Formula; Symmetry; Case; Functional; Remark; Result; expt.
Al2Mo4TaW; R-3m; -; PET-MAD-S 1.6 (machine-learned potential); -; "elastic constant C44 66.98 GPa; Poisson's ratio (Hill average) 0.331; longitudinal speed of sound in a polycrystal 5.363 km/s; transverse speed of sound in a polycrystal 2.694 km/s; elastic Debye temperature 359.2 K"; -
Cu5Sn; Cmmm; (100) surface, 3.8 Å film; r²SCAN+SOC; doubtful: it includes the strain energy of another functional's geometry; surface energy 1.27 J/m2; -
In2MgRh3; P4/mmm; substitutional Tl impurity at the In site (TlIn), 1-in-8 replacement; r2SCAN; -; substitution energy 1.29 eV; -
AlIn4P2Sb3; P1; -; r2SCAN; -; "theoretical widest gap near the Fermi level 0.280 eV; theoretical gap between filled and empty levels 0.280 eV"; -
Hf2Mg2Pt3; R-3m; -; r2SCAN; -; formation energy -0.96 eV/atom; -
AsLaRu2Si; I4mm; (100) face, d_slab = 6.3 Å; PBEsol; -; surface energy 2.01 J/m2; -
GaPt3Sc4; R-3m; substitutional In impurity at the Ga site (InGa), 1-in-4 replacement; r2SCAN; -; substitution energy 0.43 eV; -
trirutile-type NiO6Ta2; -; -; r²SCAN+rVV10; -; largest spin moment on one atom 1.692 μB; ordered moment 1.93 μB (for Ni, at 2 K, by neutron diffraction, on a powder)